Calculated properties

Within HSE06+D3, orthorhombic C2HgN2O2 (Cmce, orthorhombic) is found to have a mean atomic volume of 16.1 Å³ per atom.
tetragonal TbMnSb2 (P4/nmm, tetragonal) was studied in PBEsol, where its mean atomic volume equals 22.3 Å³ per atom.
Within CHGNet 0.3.0 (machine-learned potential), vacancy-ordered double perovskite rubidium hexachloroplatinate is found to have a mean atomic volume of 29.2 Å³ per atom. In experiments on it, the volume is 26.81 Å³/atom (diffraction).
bcc antimony (at 2 gigapascals) was studied in PBEsol+SOC, where its mean atomic volume equals 25.3 Å³ per atom. In experiments on Sb (R-3m) at ambient pressure, the volume is 29.99 Å³/atom (78 K, diffraction).
Within PBEsol, Cu2GaAlO4 (P-3m1) (+1.6% biaxial strain in the (0001) plane) is found to have a mean atomic volume of 10.7 Å³ per atom.
Within PBEsol, Nb7Co6 mu phase is found to have a mean atomic volume of 13.8 Å³ per atom.
KZnN3O6 (R3) was studied in PBEsol, where its mean atomic volume equals 12.1 Å³ per atom.
Within MACE-MPA-0 (machine-learned potential), trigonal ordered Cd0.125Zn0.875O (P3m1, trigonal) is found to have a mean atomic volume of 12.9 Å³ per atom.